Calculated properties

BaV2O6·H2O (P212121) was studied in LDA, Reuss's bound, as under hydrostatic pressure, where its compression modulus equals 36 GPa.
Within revTPSS, L12 ScAl3 is found to have a compression modulus of 93 GPa. Experiment gives it a bulk modulus of 99 GPa (L1_2, 298 K).
Within optB86b-vdW, B27 FeB is found to have a compression modulus of 296 GPa. As measured, it has a bulk modulus of 248 GPa (powder, X-ray diffraction in a diamond anvil cell to 24 GPa).
A15 Nb3Sn (Pm-3n) was studied in PET-OMat, Reuss's bound at 300 K, on a structure that the potential relaxed and DFT didn't, where its compression modulus equals 141 GPa. When it is measured, the bulk modulus is 154 GPa (300 K).
B2 TlCl was studied in PBE0, where its compression modulus equals 24 GPa. In experiments on TlCl (Pm-3m), the bulk modulus is 24.04 GPa (CsCl type, single crystal, 300 K, adiabatic, ultrasonic pulse).
Bi2Ge3O9 (P63/m) was studied in r2SCAN+rVV10, where its compression modulus equals 58 GPa.
Within r2SCAN+rVV10, orthoferrosilite (FeSiO3) is found to have a compression modulus of 102 GPa. Experimentally, it has a bulk modulus of 100 GPa (orthoferrosilite).
hexagonal close-packed Zn was studied in revPBE+D3, Reuss's bound, as under hydrostatic pressure, where its compression modulus equals 84 GPa. Experiment gives it a bulk modulus of 70 GPa (treated as isotropic).
Within r2SCAN+U, PbFeO(BO3) (Pnma) is found to have a compression modulus of 72 GPa.
CoSb3 (Im-3) was studied in B3LYP, where its compression modulus equals 77 GPa. As measured, CoSb3 (Im-3) has a bulk modulus of 90 GPa (skutterudite, 298 K, 99% dense).
Within vdW-DF2, Bi2MnTe4 (R-3m) is found to have a compression modulus of 24 GPa.
terbium iron garnet (Tb3Fe5O12) was studied in HSEsol, where its compression modulus equals 179 GPa.
hausmannite (Mn3O4) was studied in PBEsol, Reuss's bound, as under hydrostatic pressure, where its compression modulus equals 130 GPa. As measured, it has a bulk modulus of 132.6 GPa (synchrotron X-ray diffraction to 7.2 GPa).
Within BEEF-vdW, B3 AlP is found to have a compression modulus of 84 GPa. As measured, AlP (F-43m) has a bulk modulus of 95 GPa.
hauerite (MnS2) was studied in HSE, where its compression modulus equals 66 GPa. As measured, it has a bulk modulus of 76 GPa (hauerite, static compression).
cubic perovskite RbCaF3 was studied in vdW-DF-cx, where its compression modulus equals 50 GPa. As measured, it has a bulk modulus of 50.33 GPa (perovskite, 298 K, adiabatic, ultrasonic pulse).